First-principles data

vdW-DF2 run on tetragonal SrZrAu2 (P4/mmm) finished: E_f = -0.66 eV/atom
DFT-r2SCAN run on Ba2Y2O5 (Ima2) finished: V/N = 18.6 A^3/atom
PET-OMat-S (machine-learned potential) run on orthorhombic Ca2Pd3 (Immm) finished: V/N = 21.6 A^3/atom
DFT-r2SCAN run on rhombohedral Pb6SnTe7 (R-3m) (remark: without LO-TO splitting) finished: maximum zone-center phonon frequency (no LO-TO splitting) = 126 cm-1
SevenNet-0 (machine-learned potential) run on tetragonal BaAu2GaGe (I-4m2), -2.25% biaxial strain in the (110) plane (remark: without LO-TO splitting) finished: maximum zone-center phonon frequency (no LO-TO splitting) = 150 cm-1
rev-vdW-DF2 run on hexagonal ZrPdAl (P63/mmc), on the lattice of ZrNiAl finished: density of electronic states g(E) within roughly 0.2 eV on either side of the Fermi level = 0.428 states/eV per atom
DFT-PBEsol run on Na4H2O2BrCl (Pm) finished: V/N = 15.8 A^3/atom
DFT-HSE06 run on cubic Mg2AuAg (Fm-3m) finished: calculated energy band gap = 0.00 eV
PBEsol on HSE06 bands + SOC run on rhombohedral GaAlN2 (R3m), +1.2% biaxial strain in the (0001) plane finished: electron mobility (directional average, 300 K) = 1268 cm2/V·s, average in-plane electron mobility at 300 K (strain plane) = 1328 cm2/V·s, out-of-plane component of the electron mobility μn under in-plane strain (300 K) = 1149 cm2/V·s, 300 K hole mobility μp, avg. over crystal directions = 33.45 cm2/V·s, hole mobility at 300 K averaged over directions in the strained plane = 49.26 cm2/V·s, μh,⊥ (⊥ to strained plane, T = 300 K) = 1.846 cm2/V·s; vs measured: Al0.5Ga0.5N (alloy, P63mc): electron mobility 33.6 cm²/(V s) (film, doped, 1.4e+18 carriers per cm³, 295 K, Hall mobility, van der Pauw Hall effect); Al0.5Ga0.5N (alloy, wurtzite, P63mc): hole mobility 2.7 cm²/(V s) (film, 2.2e+17 carriers per cm³, p-type, Mg-doped, on AlN/sapphire template)
DFT-r2SCAN run on Li2CaBr4 (C2/m) (remark: without LO-TO splitting) finished: maximum zone-center phonon frequency (no LO-TO splitting) = 354 cm-1
DFT-r2SCAN run on tetragonal SnSi2 (I41/amd), -2.25% biaxial strain in the (001) plane finished: calculated minimum direct energy gap = 0.328 eV
DFT (LDA) run on trigonal Hf3S2Se3Te (P3m1), -1.6% biaxial strain in the (0001) plane finished: V/N = 22.5 A^3/atom
optB86b-vdW run on tetragonal HfZrTa2Ge2 (I4mm) finished: E_f = -0.63 eV/atom
DFT-r2SCAN run on rhombohedral AlBP2 (R3m), at 8 GPa finished: V/N = 15.0 A^3/atom
PET-OMat-S (machine-learned potential) run on cubic BeHg3S4 (P-43m) finished: K0 = 57 GPa
DFT-PBEsol run on monoclinic CsRbK2Au2Sb2 (Pm) finished: isotropic aggregate VS = 1.105 km s⁻¹, θD from the mean sound velocity = 111.9 K
MS0 run on HfSnSe4 (P-3m1), 1 + 1 superlattice finished: calculated energy band gap = 0.75 eV
r²SCAN+D3(BJ)-ATM run on Ti3S3SeTe2 (P31m) finished: E_f = -1.30 eV/atom
optPBE-vdW run on tetragonal CrMn2Ni (P4/mmm), -0.75% uniaxial strain along [100] (remark: doubtful) finished: V/N = 12.0 A^3/atom
DFT-HSE06 run on orthorhombic CsRbNa2Ti2O6 (Amm2), +1.2% uniaxial strain along [100] finished: calculated minimum direct energy gap = 5.297 eV
DFT-PBEsol run on tetragonal MgZn4Te4Se (I-4) finished: V/N = 27.7 A^3/atom
DFT-HSE06 run on YIn2ScN4 (Pm), on the lattice of YIn2GaN4 finished: calculated minimum direct energy gap = 2.300 eV
DFT-r2SCAN run on tetragonal Hf4Ni (I4/m), at 6 GPa finished: minimum optical phonon frequency ω_min at the Γ point (imaginary modes negative) = 41.35 cm-1
DFT-HSE06 run on BePbN2 (I-42d) (remark: doubtful) finished: E_f = 0.19 eV/atom
DFT-r2SCAN run on tetragonal Sc4AuCu3 (P4/mmm) finished: V/N = 17.6 A^3/atom
DFT (LDA) run on Hf2CN4 (P-3m1), +2% uniaxial strain along [0001] finished: V/N = 11.9 A^3/atom
r²SCAN+D3(BJ) run on trigonal MgCd2HgTe4 (P3m1) finished: V/N = 34.4 A^3/atom
DFT-r2SCAN run on rhombohedral InGa2B2N5 (R3m), at 1.5 GPa finished: minimum optical phonon frequency ω_min at the Γ point (imaginary modes negative) = 62.80 cm-1
PET-OMAD-S (machine-learned potential) run on tetragonal SrAuAl3 (I4mm) finished: K0 = 68 GPa
DFT (LDA) run on rhombohedral Ca2PCl (R-3m) finished: θD from the mean sound velocity = 374.3 K
rigid-ion Morse (force field) run on Mg2GeO4 (Imma), on the lattice of Mg2SiO4 (remark: without LO-TO splitting) finished: maximum zone-center phonon frequency (no LO-TO splitting) = 953 cm-1; vs measured: unstrained Mg2GeO4 (Fd-3m): highest zone-centre phonon 777 cm⁻¹ (powder, Raman)
DFT-HSE06 run on tetragonal MnFe2Al3 (P4/mmm) (remark: doubtful: it relaxed to a cell whose proportions differ from the given one's by over 8%) finished: elastic stiffness coefficient c44 = 68.29 GPa, largest atomic spin magnetic moment = 4.149 μ_B